| crystal | space group | case | functional | volume [Å³ per atom] | experiment |
|---|---|---|---|---|---|
| lutetium pyrosilicate (Lu2Si2O7) | C2/m | at 8 GPa | r2SCAN | 11.9 | Lu2Si2O7 (C2/m) at ambient pressure: volume = 12.51 Å³/atom (293 K, diffraction) |
| In2AlSbAs2 | P3m1 | - | PBEsol | 28.3 | - |
| Ir2MgAl | P4/mmm | - | HSE03 | 13.9 | - |
| MgCdZn3S5 | R3m | - | r2SCAN+rVV10 | 21.0 | - |
| HfV2SSe5 | P3m1 | - | r2SCAN+D3(BJ) | 21.4 | - |
| 2H-tungsten disulfide | P63/mmc | at 4.5 GPa | r2SCAN+rVV10 | 16.8 | WS2 (P63/mmc) at ambient pressure: volume = 17.68 Å³/atom (diffraction) |
| ScAgCuIn | F-43m | +2% biaxial strain in the (001) plane | SG4 | 17.5 | - |
| HgGa4P4Te | R3m | -3.6% biaxial strain in the (0001) plane | PET-OMat-S (machine-learned potential) | 22.1 | - |
| Sm2SbO2 | I4/mmm | - | r2SCAN | 21.3 | - |
| Ca2CdNi2 | Immm | - | PET-OMat-S (machine-learned potential) | 20.9 | - |
| MgHgTe2 | P-4m2 | +0.5% biaxial strain in the (001) plane | vdW-DF3-opt1 | 34.4 | - |
| PtSi2 | Pnnm | - | PET-OMAD-S (machine-learned potential) | 15.8 | - |
| Mn2RhB2 | Cmmm | - | PET-OMat-S (machine-learned potential) | 9.8 | - |
| β-tin | I41/amd | +1.6% biaxial strain in the (100) plane | optB88-vdW | 28.6 | unstrained Sn (I41/amd): volume = 27.06 Å³/atom (298 K, diffraction) |
| TaNi6In | P4/mmm | - | LDA | 11.8 | - |
| Cd4ZnSeTe4 | I-4m2 | - | PBEsol+D3(BJ) | 30.6 | - |